When the Ru-Cu compound RuCu8 in #139 (at 9 GPa) is calculated with HISS, the density of states N(E) averaged over approximately EF ± 0.2 eV is 0.270 states/eV per atom.
When the Sr-Mg-In compound Sr2MgIn3 in #8 is calculated with TPSS, the density of states N(E) averaged over approximately EF ± 0.2 eV is 0.425 states/eV per atom.
We ran rev-vdW-DF2 on the cesium oxide Cs2O in #164 and found that its computed minimum direct energy gap is 1.402 eV. Experimentally, Cs2O (R-3m) has a smallest direct gap of 2.2 eV (powder, 4.2 K, optical absorption).
We ran DFT (PBEsol) on CGe2Si2Zr in #44 and found that its formation energy is 0.10 eV per atom.